Crystal; Space group; System; experimental value; Theory; Remark; Result
ordered Sr0.5Ba0.5Br; R-3m; -; -; LDA; -; atomic volume 42.6 Å³/atom
TaRhFe; P63/mmc; -; -; r²SCAN; without LO-TO splitting; highest Γ-point phonon frequency 280 1/cm
PbZn3Te4; R3m; -; -; r²SCAN; -; orientationally averaged effective hole mass (harmonic average) 0.445 m₀
Li2PbCl4; C2/m; -; -; LAK; -; orientationally averaged effective hole mass (harmonic average) 1.460 m₀
NbRh3Ge2; P4/mmm; -; -; PBEsol; -; "stiffness matrix element C33 257.7 GPa; stiffness matrix element C44 77.71 GPa; isotropic Poisson ratio (VRH) 0.406; vL (polycrystal) 5.145 km s⁻¹; S-wave velocity of the polycrystalline material 2.050 km s⁻¹; Debye temperature derived from elastic moduli 284.8 K"
rhombohedral barium bismuthate; -; shear strain of +3.38% between the [1-100] and [0001] directions; unstrained BaBiO3 (breathing-distorted perovskite, C2/m): highest zone-centre phonon 565 cm⁻¹ (Raman scattering); optB88-vdW; "doubtful: the cells may differ in a second way, such as a distortion that only some of them made, so their differences needn't come from the stated change; without LO-TO splitting"; highest Γ-point phonon frequency 455 1/cm
CaNi2LiZn2; P-3m1; -; -; MACE-MPA-0 (machine-learned potential); -; "G_VRH 22.11 GPa; Young's modulus (Voigt–Reuss–Hill average) 58.11 GPa; stiffness matrix element C11 102.8 GPa; stiffness matrix element C12 55.23 GPa; stiffness matrix element C13 31.84 GPa; stiffness matrix element C33 57.94 GPa"
Ag3Ga; Pm-3m; -; -; HSE06; -; atomic volume 17.3 Å³/atom
cubic indium germanate; -; -; In2Ge2O7 (C2/m): volume 12.54 Å³/atom (diffraction); PBEsol; -; atomic volume 10.6 Å³/atom
CsCl-type NiMn; -; +1.6% strain along [110], no Poisson relaxation; unstrained NiMn (L1_0, P4/mmm): band gap 0 eV (a metal, no gap); HSEsol; -; calculated Eg 0.00 eV
Cd2HgS2Te; Imm2; +3% biaxial strain in the (010) plane; -; r²SCAN; without LO-TO splitting; highest Γ-point phonon frequency 257 1/cm
ordered In0.5Ga0.5N; I-42d; +1% (001) biaxial strain, out-of-plane dimension fixed; -; PBEsol; -; "ΔE vs. the undeformed cell 2.735 meV atom⁻¹; average of the two in-plane principal stresses (tension taken as positive) 3.354 GPa"